- ordered Rb₀.₈Na₀.₂I [Immm, #71]: TPSSh computed band gap Eg 4.77 eV
- Mn₂Ga₃ [P4/m, #83], spins antiparallel between neighbouring (001) planes: MGGAC density of states within about 0.4 eV of the Fermi energy 0.340 states/eV per atom, maximum atom-resolved spin moment 3.370 μB
- ScHfTi₂N₄ [P2/m, #10]: PBEsol heat of formation -2.01 eV/atom
- LaSm3N4 [Pm-3m]: PBEsol computed band gap Eg 0.00 eV
- Cs₂Sc₂Bi₂S [I4/mmm, #139]: r2SCAN density of states within about 0.2 eV of the Fermi energy 0.265 states/eV per atom
- TaMoCr₂C₂ [Pm, #6]: SevenNet-l3i5 (machine-learned potential) (remark: without LO-TO splitting) ω_max(Γ) 703 cm⁻¹
- Pb₂HgSTe₂ [I4/mmm, #139], under 4.5 GPa pressure: LDA computed band gap Eg 0.00 eV
- HfNbMoS₆ [R3, #146]: HSE06 (remark: not the ground state) maximum atom-resolved spin moment 1.935 μB
- NbRuCoGa [F4̄3m, #216]: r2SCAN volumetric mass density 9.578 g/cm3, mean nearest-neighbour (NN) spacing 2.629 Å, a-axis length 6.071 Å, mean Ga-site bond distance (CN = 8) 2.629 Å
- MgAuP [P6₃/mmc, #194]: BLYP V/N 20.0 Å3/atom
- TiSnZrS₃Se₃ [R3, #146]: SCAN0 computed minimum direct energy gap 2.195 eV
- BaNiF₆ [R3̄m, #166]: HSE06 a-axis length 7.363 Å, cell parameter along the c axis 7.006 Å, volumetric mass density 4.695 g/cm3, mean nearest-neighbour (NN) spacing 1.904 Å, minimum first-shell coordination distance d_min of Ba 2.830 Å, largest Ba–ligand distance in the first coordination shell 2.831 Å
- SrMnIrAs₂ [F222, #22]: PBEsol heat of formation -0.60 eV/atom
- ordered HgSe₀.₇₅S₀.₂₅ [Cm, #8]: PET-MAD-S 1.6+D3(BJ) (machine-learned potential) Voigt–Reuss–Hill shear modulus 10.37 GPa, Hill Young's modulus EH 26.96 GPa, maximum zone-centre vibrational frequency of the computational cell 326.5 cm⁻¹, energy relative to the Pm ordering 0.227 meV atom⁻¹, ν_VRH 0.299
- Ti₂Ir [Fd3̄m, #227], at the lattice parameters of Ti₂Co: PBEsol mean nearest-neighbour (NN) spacing 2.472 Å, mean Ir-site bond distance (CN = 6) 2.472 Å
- CaO₂ [Pa3̄, #205]: HSE06 (remark: doubtful) electron effective mass m* 2.59 m_0
- HfSn₂S₂Se₄ [Cm, #8]: vdW-DF-cx (remark: doubtful: it includes the strain energy of another functional's geometry) heat of formation -0.78 eV/atom
- Ce₃Ni₂B₂N₃ [I4/mmm, #139], +1% biaxial (001) strain at constant perpendicular cell length: SOGGA11 density of states within about 0.2 eV of the Fermi energy 1.149 states/eV per atom
- HfTiZr₂Ta₄Ge₄ [P4mm, #99], +2% strain along the [100] axis, no transverse cell relaxation: r2SCAN mean nearest-neighbour (NN) spacing 2.762 Å, minimum first-shell coordination distance d_min of Hf 2.812 Å, largest Hf–ligand distance in the first coordination shell 2.815 Å
- CrNbO₃ [R3̄c, #167]: r2SCAN volumetric mass density 5.516 g/cm3, mean nearest-neighbour (NN) spacing 2.037 Å, a-axis length 5.327 Å, cell parameter along the c axis 14.18 Å, mean Nb-site bond distance (CN = 6) 2.033 Å
- cubic perovskite LaGaO₃: LDA heat of formation -2.98 eV/atom
- Cu₂HfZr₂S₈ [C2/m, #12]: PET-OMat-S (machine-learned potential) lowest ω_opt(Γ) (< 0 if imaginary) 67.42 cm⁻¹
- RaCr₂Bi₂ [I4/mmm, #139], under 0.5 GPa pressure: r2SCAN density of states within about 0.2 eV of the Fermi energy 0.485 states/eV per atom, maximum atom-resolved spin moment 3.976 μB
- ordered Ta₀.₅Nb₀.₅S₄ [P422, #89]: AM05 computed band gap Eg 0.00 eV
- Ag₂WBr₆ [R3̄, #148], ε_biax = +1.5% in the (0001) plane: LDA V/N 25.4 Å3/atom
- KZrS₂ [R3̄m, #166]: PET-OMAD-S (machine-learned potential) bulk modulus K 61 GPa
- Cu₂GaAlO₄ [P3̄m1, #164], ε_biax = +0.8% in the (0001) plane: r2SCAN out-of-plane strain ε⊥ for the (0001) orientation -0.294 %
- Ag₂GeS₃ [Cc, #9]: HSE06 computed band gap Eg 1.37 eV [measured: Ag2GeS3 (Cmc21): optical gap 2.04 eV (extrapolated as for an indirect gap, at an unstated temperature, by diffuse reflectance, on a polycrystalline sample)]
- GeSi6C3 [R3m], at 3 GPa: GFN1-xTB (tight binding) (remark: doubtful: the cell's symmetry or starting geometry may have kept it from a lower structure) density of states within about 0.2 eV of the Fermi energy 0.347 states/eV per atom
- C₁₀H₂₀N₆NiO₈S₂ [P1̄, #2], under 1 GPa pressure: rVV10 computed minimum direct energy gap 1.411 eV
- C₁₀H₇F₂N₃O [P1̄, #2], under 1 GPa pressure: HSE06+D3 largest N–ligand distance in the first coordination shell 1.433 Å, volume change -6.180 %
- VGe2 [I4/mmm]: AM05 (remark: doubtful: it includes the strain energy of another functional's geometry) heat of formation -0.23 eV/atom